Calculated properties

CaMgZn2Cd (I-4m2, no. 119) by HSE06 (remark: without LO-TO splitting) -> highest phonon wavenumber at q = 0 (without LO–TO splitting) 218 cm⁻¹
InAl2NAs2 (Cm), at 12 GPa by LDA -> density of states within about 0.2 eV of the Fermi energy 0.091 states/eV per atom
RbSbTe2 (R3m, no. 160) by r2SCAN (remark: without LO-TO splitting) -> highest phonon wavenumber at q = 0 (without LO–TO splitting) 153 cm⁻¹
LuWO4 (P2/c, no. 13), 5 GPa by HSE06 (remark: doubtful: the run may have ended in a false, metastable or unconverged electronic or spin state) -> density of states within about 0.4 eV of the Fermi energy 0.219 states/eV per atom
TiCr5 (C2/m, no. 12), -0.8% equibiaxial strain in (010) by r2SCAN (remark: without LO-TO splitting) -> highest phonon wavenumber at q = 0 (without LO–TO splitting) 370 cm⁻¹
SrZn3Al4 (P4/mmm, no. 123) by r2SCAN -> mass per unit volume 4.240 g/cm³, average nearest-neighbor distance ⟨dNN⟩ 2.653 angstrom, a 4.283 angstrom, c 8.364 angstrom, mean distance between the strontium site and the 16 closest atoms 3.372 angstrom
Ca2Rh3Al (R-3m, no. 166) by PET-OMat-S (machine-learned potential) (remark: without LO-TO splitting) -> highest phonon wavenumber at q = 0 (without LO–TO splitting) 323 cm⁻¹
In2PbCl2Br2 (C2/m, no. 12) by LDA (VWN) -> calculated smallest direct gap 1.798 eV
Cs2AuBr (R-3m, no. 166) by vdW-DF2 (remark: doubtful) -> harmonic average of the effective mass of holes over crystal directions 3.142 m_0
CoGaGe (F-43m) by OFR2 -> ΔHf -0.17 eV per atom
dimanganese boride (I4/mcm, no. 140) by LDA -> density of states within about 0.4 eV of the Fermi energy 0.923 states/eV per atom
MgCdZn2S4 (Amm2, no. 38) by PBEsol (remark: without LO-TO splitting) -> highest phonon wavenumber at q = 0 (without LO–TO splitting) 348 cm⁻¹
Sr4SnTe5 (I4/mmm, no. 139) by MACE-MPA-0 (machine-learned potential) (remark: without LO-TO splitting) -> highest phonon wavenumber at q = 0 (without LO–TO splitting) 134 cm⁻¹
Al4As3Bi (P-43m) by r2SCAN -> min. optical phonon freq. at Γ (imag. as negative) 74.75 cm⁻¹
Zr4PN3 (Pm-3m) by PET-OMAD-S (machine-learned potential) -> B0 204 GPa
TaPtRhZn (I-4m2, no. 119) by PBEsol -> ΔHf -0.61 eV per atom
Ir3Pt (R-3m, no. 166) by r2SCAN -> density of states within about 0.2 eV of the Fermi energy 1.026 states/eV per atom, Fermi velocity averaged over the Fermi surface 5.479 10⁵ m/s
Sr2ZnI6 (C2/m, no. 12) by r²SCAN+rVV10 -> calculated VBM–CBM gap 2.49 eV
Sc3Cu2Zn3 (P-62m, no. 189) by r2SCAN -> density of states within about 0.2 eV of the Fermi energy 0.770 states/eV per atom
WSSe (R3m), at 4 GPa by r²SCAN+rVV10 -> calculated smallest direct gap 1.950 eV [expt.: WSSe (alloy, P63/mmc): optical gap = 1.77 eV (1 layer, micro-photoluminescence peak)]
Nb2TiSnS8 (P-1), +3% uniaxial strain along [001] by HSE06+D3(BJ) -> density of states within about 0.4 eV of the Fermi energy 0.326 states/eV per atom, elastic strain energy 6.174 meV atom⁻¹, axial stress under uniaxial loading (tensile positive) 3.452 GPa
In2AlPSb2 (I-4m2, no. 119) by MACE-MPA-0 (machine-learned potential) -> elastic modulus C44 30.34 GPa, Poisson's ratio (Hill) 0.310, empirical Vickers hardness estimate 3.387 GPa, longitudinal sound velocity vl (polycrystalline) 4.114 km s⁻¹, polycrystalline transverse sound velocity 2.160 km s⁻¹, Debye temperature from elastic constants 230.0 K
trizirconium tetranitride (R-3m, no. 166) by LAK -> calculated smallest direct gap 1.682 eV [expt.: Zr3N4 (cubic Th3P4 type, I-43d): band gap = 1.6 eV (direct; spectroscopy combined with theory, soft X-ray spectroscopy)]
strontium thioaluminate (I422, no. 97) by PBEsol -> min. optical phonon freq. at Γ (imag. as negative) 60.91 cm⁻¹, relative permittivity εr (electronic contribution, averaged over directions) 4.851, average lattice thermal conductivity at room temperature 3.758 W/m-K, lattice thermal conductivity perpendicular to the c axis at room temperature 1.899 W/m-K, lattice thermal conductivity κL along c at room temperature 7.475 W/m-K, directionally averaged lattice thermal conductivity at room temperature without isotope scattering 3.785 W/m-K